Simulation summary

- Al₃AgNiPtZr₃ (space group P-62m): DFT (LDA) (remark: doubtful: it includes the strain energy of another functional's geometry) energy relative to the ordered P-6 structure -1.271 meV/atom
- barium carbide (BaC₂) (space group C2/c): hybrid DFT (HSE06) calculated minimum direct band gap 3.387 eV
- MnCdO₃ (space group I4/mcm), at the lattice parameters of CdTiO₃: optPBE-vdW net magnetic moment μ 0.6 μB per atom
- SnGa₃Zn₄Sr₂ (space group P-4m2), P = 6 GPa: DFT (PBEsol) cell volume per atom 19 Å³ per atom
- Mg2TiAu2Ga2 (space group R-3m): PET-MAD-S 1.6 (machine-learned potential) bulk modulus B 99 GPa
- LaHfPO6 (space group P312), on the lattice of LaHfSbO6: DFT (PBEsol) C13 27.91 GPa, C33 121.1 GPa, C44 28.02 GPa, ν (Hill average) 0.284, polycrystalline longitudinal sound velocity 4.929 km/s, polycrystalline shear wave velocity 2.707 km/s
- WTa₂S₂Se₄ (space group P3m1): DFT (LDA) cell volume per atom 20 Å³ per atom
- PdFe₇ (space group I4/mmm), at the lattice parameters of Fe₇Ni: DFT (PBEsol) density of states N(E) averaged over approximately EF ± 0.2 eV 1.115 states/eV per atom, spin polarization ratio near the Fermi energy 0.59 %, maximum spin magnetic moment on a single atom 2.427 μB, magnetocrystalline anisotropy per atom (positive favours an easy axis over an easy plane) -0.008 meV/atom, E_MCA/V (easy axis positive) -0.111 MJ/m³, local orbital moment on the most magnetic species 0.043 μB
- CuPd₂Hf (space group P4/mmm): PET-MAD-S 1.6 (machine-learned potential) shear modulus (VRH average) 49.39 GPa, Young's modulus E in the Hill approximation 132.3 GPa, structural energy difference relative to the I4/mmm form 76.39 meV/atom, ν (Hill average) 0.339
- MoVTa (space group Imma): MACE-MPA-0 (machine-learned potential) cell volume per atom 16 Å³ per atom
- C20H12As4S4 (space group C2/c): rVV10 conduction-band effective mass 2.81 m₀
- Na2La2NCl5 (space group I4/mmm): PBE0 calculated bandgap 1.2 eV
- sodium hexafluoroiridate(IV) (Na₂IrF₆) (space group P-31m): HISS cell volume per atom 13 Å³ per atom
- Ni₅U (space group F-43m), (001)-plane biaxial strain: +2%: MACE-MPA-0 (machine-learned potential) (remark: without LO-TO splitting) top zone-centre optical mode 324 cm-1
- MoGd₂O₆ (space group I-42m): hybrid DFT (HSE06) calculated bandgap 4.7 eV; vs measured: MoGd2O6 (C2/c): band gap 3.28 eV (powder, absorption edge from reflection spectrum)
- TiMo3S2Se4Te2 (space group P3m1): rev-vdW-DF2 heat of formation -0.7 eV/atom
- InCrF₆ (space group R-3): PBEsol+DMFT max. long-lived d moment (PM state) 2.938 μB, largest instantaneous d-electron local moment 3.018 μB
- Ni₂SbPO₈ (space group Imm2): DFT (r2SCAN) cell volume per atom 9 Å³ per atom
- NiCoAs (space group Pnma): hybrid DFT (HSE06) (remark: doubtful: it includes the strain energy of another functional's geometry) structural energy difference relative to the P-62m form -54.92 meV/atom
- B2 PdAl (space group Pm-3m), on the lattice of PdGa: hybrid DFT (HSE06) bulk modulus B 142 GPa
- LaTiPt2Ge2 (space group P-3m1): BLYP density of states N(E) averaged over approximately EF ± 0.2 eV 0.680 states/eV per atom
- CH₃SiNO (space group Pnma): r2SCANh+SOC calculated minimum direct band gap 7.063 eV
- Ga₄CaO₇ (space group C2/c), +0.5% uniaxial strain parallel to [010]: PET-OMAD-S+D3(BJ) (machine-learned potential) E(ε) − E(0) 0.118 meV/atom, uniaxial stress (+ tensile, − compressive) 0.550 GPa
- Bi₅GaHg₂ (space group Cm): BEEF-vdW density of states N(E) averaged over approximately EF ± 0.2 eV 0.460 states/eV per atom
- RhIrCr₂Zr₄ (space group P4/mmm), at the lattice parameters of Nb₄Cr₂IrRh: PBEsol+DMFT max. long-lived d moment (PM state) 0.534 μB, largest instantaneous d-electron local moment 1.988 μB, quasiparticle mass enhancement 1.321
- cobalt metaborate (CoB₂O₄) (space group C2/c), up-down-up-down spin configuration: DFT (PBEsol) net magnetic moment μ 0.0 μB per atom
- C₁₈H₄F₄N₄S₄ (space group P-1): HISS (remark: doubtful) conduction-band effective mass 2.50 m₀
- CdZn₂Sn₃S₃Se₃ (space group Cm): hybrid DFT (HSE06) calculated bandgap 1.1 eV
- Mo₃ReS₂Se₄Te₂ (space group P3m1): HSE06+D3(BJ) (remark: doubtful: it includes the strain energy of another functional's geometry) heat of formation -0.6 eV/atom
- SnMg₃Si₂O₈ (space group C2/m), (100)-plane biaxial strain: +2%: hybrid DFT (HSE06) longest center-to-vertex distance in the O coordination polyhedron 1.665 Å, perpendicular strain ε⊥ along the (100) normal -2.571 %
- Fe₃Mn₁₃ (space group Amm2): DFT (PBEsol) (remark: doubtful) longest center-to-vertex distance in the Mn coordination polyhedron 2.536 Å
- C₆H₆N₂OSe₂ (space group P2₁), at the lattice parameters of C₆H₆N₂OS₂: r2SCAN+D3(BJ) average nearest-neighbor distance 1.254 Å, ⟨d⟩ from the Se site to its 2 NNs 1.771 Å